First-principles data

At the DFT-PBE level, a substitutional Se impurity at the S site in trigonal ZnS (zinc sulphide) (space group P3m1) (1 in every 18 substituted) shows a lattice parameter along the a axis of 3.857 angstrom, a lattice parameter c of 6.326 angstrom, a mean dopant-site bond length (CN = 4) of 2.452 angstrom and a volume change per atom of 0.869 %.
At the rVV10 level, TaMoSe3Te (space group P3m1) shows a lattice parameter along the a axis of 3.488 angstrom and a lattice parameter c of 13.29 angstrom.
According to DFT-PBE, IrSeTe (space group R3) has a lattice parameter along the a axis of 8.932 angstrom and a lattice parameter c of 10.97 angstrom.
At the DFT-r2SCAN level, monoclinic Hf2Ta3NbC6 (space group Pm) shows a lattice parameter along the a axis of 5.541 angstrom, a unit-cell edge length b of 3.197 angstrom and a lattice parameter c of 7.821 angstrom.
According to r²SCAN+D3(BJ), Ga2AsI (space group Cm) has a lattice parameter along the a axis of 16.06 angstrom, a unit-cell edge length b of 3.985 angstrom, a lattice parameter c of 11.58 angstrom, a D_calc of 4.945 g/cc, a mean NN distance of 2.525 angstrom and a conventional unit-cell parameter β of 112.0 deg.
According to DFT-PBEsol, a substitutional P impurity at the N site (next to 1 Mo and 3 W) in trigonal WMoN2 (space group P3m1) (1 in every 18 substituted) has a lattice parameter along the a axis of 2.941 angstrom, a lattice parameter c of 6.279 angstrom, a mean dopant-site bond length (CN = 4) of 2.416 angstrom and a volume change per atom of 1.975 %.
According to DFT-PBEsol, tetragonal Ge3C (space group P-4m2) has a lattice parameter along the a axis of 3.621 angstrom and a lattice parameter c of 10.29 angstrom.
At the DFT-PBE level, a substitutional O impurity at the N site (site 2 of 4) in orthorhombic In5GaN6 (space group Pmm2) (1 in every 12 substituted) shows a lattice parameter along the a axis of 3.512 angstrom, a unit-cell edge length b of 10.60 angstrom, a lattice parameter c of 4.975 angstrom, a mean dopant-site bond length (CN = 4) of 2.235 angstrom and a volume change per atom of 0.840 %.
At the DFT-r2SCAN level, monoclinic PbSO3 (lead sulfite) (space group P2_1/m) shows a lattice parameter along the a axis of 4.514 angstrom, a unit-cell edge length b of 5.345 angstrom and a lattice parameter c of 6.350 angstrom. Experimentally, PbSO3 (P21/m) has a = 4.542, b = 5.333, c = 6.413 Å (single crystal, X-ray diffraction, on the paper's own axes).
According to DFT-r2SCAN, a substitutional Si impurity at the As site (site 1 of 3) in monoclinic B4As3Sb (space group Cm) (Si doping level: 16.7%) has a lattice parameter along the a axis of 11.52 angstrom, a unit-cell edge length b of 3.448 angstrom, a lattice parameter c of 5.988 angstrom, a mean dopant-site bond length (CN = 4) of 2.041 angstrom and a volume change per atom of -0.974 %.
At the DFT-PBE level, YNi2B2C (space group I4/mmm) shows a lattice parameter along the a axis of 3.545 angstrom, a lattice parameter c of 10.41 angstrom, a D_calc of 6.093 g/cc, a mean NN distance of 1.861 angstrom and a minimum nearest-neighbour distance of 1.494 angstrom. Experimentally, it has a = 3.528, c = 10.546 Å (polycrystal, X-ray diffraction).
According to DFT-PBE, monoclinic PdNiSi2 (space group P2_1/m) has a lattice parameter along the a axis of 5.419 angstrom, a unit-cell edge length b of 3.412 angstrom, a lattice parameter c of 5.923 angstrom and a conventional unit-cell parameter β of 90.44 deg.
At the DFT-r2SCAN level, rock-salt LaTe (space group Fm-3m) shows a lattice parameter along the a axis of 6.491 angstrom. Experiment gives LaTe (Fm-3m) a = 6.429 Å (NaCl type).
At the DFT-PBE level, tetragonal Pt6InSb (space group P4/mmm) shows a lattice parameter along the a axis of 4.062 angstrom and a lattice parameter c of 8.130 angstrom.
According to DFT-r2SCAN, Sn substituting for Ga (site 2 of 2) in In3Ga2AlN6 (space group P3m1) (1 in 6) has a lattice parameter along the a axis of 3.360 angstrom, a lattice parameter c of 16.59 angstrom, a mean dopant-site bond length (CN = 4) of 2.103 angstrom and a volume change per atom of 1.842 %.
According to DFT-PBEsol, rhombohedral Cd3Zn2O5 (space group R-3m) has a lattice parameter along the a axis of 3.183 angstrom and a lattice parameter c of 39.54 angstrom.
At the r²SCAN+D3(BJ) level, trigonal WMo3S3Se5 (space group P3m1) shows a lattice parameter along the a axis of 3.250 angstrom and a lattice parameter c of 25.53 angstrom.
At the DFT-PBEsol level, a substitutional Al impurity at the Sb site in rhombohedral Pt2Bi3Sb (space group R-3) (1 in every 4 substituted) shows a lattice parameter along the a axis of 9.242 angstrom, a lattice parameter c of 11.85 angstrom, a mean dopant-site bond length (CN = 4) of 2.683 angstrom and a volume change per atom of -0.927 %.
According to DFT-PBEsol, TlBiSeTe (space group R3m) has a lattice parameter along the a axis of 4.366 angstrom and a lattice parameter c of 22.97 angstrom.
According to DFT-PBEsol, trigonal TiVRuC (space group P-3m1) has a lattice parameter along the a axis of 2.887 angstrom and a lattice parameter c of 12.95 angstrom.
According to DFT-PBEsol, a substitutional Pb impurity at the In site (site 1 of 2) in rhombohedral In2AlGaS6 (space group R3) (1 in every 6 substituted) has a lattice parameter along the a axis of 6.365 angstrom, a lattice parameter c of 16.98 angstrom, a mean dopant-site bond length (CN = 6) of 2.766 angstrom and a volume change per atom of 1.447 %.
According to PBE+D3(BJ), Se substituting for Cl in SiPCl (space group P1) (1 in 10) has a lattice parameter along the a axis of 5.517 angstrom, a unit-cell edge length b of 5.571 angstrom, a lattice parameter c of 6.152 angstrom, a d_avg (doped site to nearest atom) of 2.277 angstrom and a volume change per atom of -2.997 %.
According to PBE+D3(BJ), InGa7Se8 (space group P3m1) has a lattice parameter along the a axis of 3.809 angstrom and a lattice parameter c of 31.99 angstrom.
At the DFT-PBE level, a substitutional Br impurity at the Te site (site 3 of 3) in trigonal Rb2TeS (space group P3) (1 in every 9 substituted) shows a lattice parameter along the a axis of 9.503 angstrom, a lattice parameter c of 6.503 angstrom, a d_avg (doped site to nearest atom) of 3.396 angstrom and a volume change per atom of -1.118 %.